1. LiBaAlSb2 in I-4m2: MGGAC directionally averaged hole effective mass (harmonic mean) 0.437 m0
2. YScZn6 in P4/mmm, no. 123: HSE06 (remark: without LO-TO splitting) highest-frequency Γ mode without LO–TO splitting 253 cm⁻¹
3. CoNiO3 in R-3, no. 148: PBEsol theoretical band gap 0.00 eV
4. δ-NbNi3: PBEsol mean atomic volume 11.9 Å³ per atom [experiment: volume 12.32 Å³/atom (diffraction)]
5. ZrAuCu2 in Pmm2: EAM (force field) (remark: doubtful: it relaxed to a cell whose proportions differ from the given one's by over 8%) B0 122 GPa
6. Li2SrSe2 in P-3m1, no. 164: PET-OMat-S (machine-learned potential) softest optical mode frequency at q = 0 (negative if unstable) 98.19 cm⁻¹
7. SrRhGa in P4/nmm, no. 129, (001) biaxial strain, ε = -1.5%: r2SCAN relative change in the (001) interplanar spacing 1.913 %
8. LaFBr2 in P63/mmc, +0.75% uniaxial strain along [11-20]: rVV10 softest optical mode frequency at q = 0 (negative if unstable) 20.87 cm⁻¹
9. Ag2Cu3 in R-3m: PBEsol ρλ perpendicular to the c-axis 9.485 10⁻¹⁶ Ω m², c-axis resistivity scaling figure of merit (ρ0λ) 12.56 10⁻¹⁶ Ω m², νH 0.335, polycrystalline longitudinal sound velocity 4.491 km/s, aggregate shear-wave velocity VS 2.236 km/s, θD from the mean sound velocity 305.8 K
10. rubidium iodate in Pmn21, no. 31, using the CsIO3 cell parameters: PBE0-1/3+SOC theoretical minimum direct band gap 5.885 eV [experiment: unstrained RbIO3 (R3m): optical gap 4.0 eV (at an unstated temperature)]
11. YTaB4 in P6/mmm: HSE06 theoretical band gap 0.00 eV
12. La6MoO12 in R-3, at 8 GPa: r2SCAN theoretical band gap 2.70 eV
13. Zr2Ti2PbGa in I4mm: vdW-DF-C09 theoretical band gap 0.00 eV
14. AgGe2SiP4 in Fmm2, no. 42: PBEsol+D3 near-Fermi-level density of states (DOS, window half-width ≈ 0.2 eV) 0.180 states/eV per atom
15. SnSi2Ge3 in P3m1, no. 156: PET-OMat-S (machine-learned potential) elastic modulus C44 35.01 GPa, νH 0.233, empirical-model Hv 5.793 GPa, polycrystalline longitudinal sound velocity 4.986 km/s, aggregate shear-wave velocity VS 2.941 km/s, θD from the mean sound velocity 334.0 K
16. KInRuH6 in P312, no. 149: RPA@r2SCAN (remark: doubtful: it includes the strain energy of another functional's geometry) E_form -0.09 eV atom⁻¹
17. ordered CuAlS1.5Te0.5 in C2, no. 5, (100) biaxial strain, ε = +1.5%: r2SCAN softest optical mode frequency at q = 0 (negative if unstable) 71.45 cm⁻¹, direction-averaged optical dielectric constant 6.721, isotropically averaged refractive index n(λ → ∞) 2.593
18. Y4N3 in I4/mmm, no. 139: vdW-DF2 mean atomic volume 17.9 Å³ per atom
19. Na2CdSbH in P4/mmm, no. 123: PET-MAD-S 1.6 (machine-learned potential) E_form -0.29 eV atom⁻¹
20. ordered Cs0.5Rb0.5HI2 in I422, no. 97: HSE06 theoretical band gap 4.74 eV
21. HfSi2GeO8 in Cmm2, no. 35, under an applied pressure of 3 GPa: r2SCAN maximum first-shell bond length around silicon 1.894 Å, relative volume change -1.127 %
22. ZrRh2Ga in I4/mmm: HSE06 E_form -1.13 eV atom⁻¹
23. SnGe in P3m1: MACE-MPA-0+D3(BJ) (machine-learned potential) mean atomic volume 28.0 Å³ per atom
24. Cs2KLa3Te6 in C2/m, no. 12: r2SCAN+D3(BJ) mean atomic volume 41.8 Å³ per atom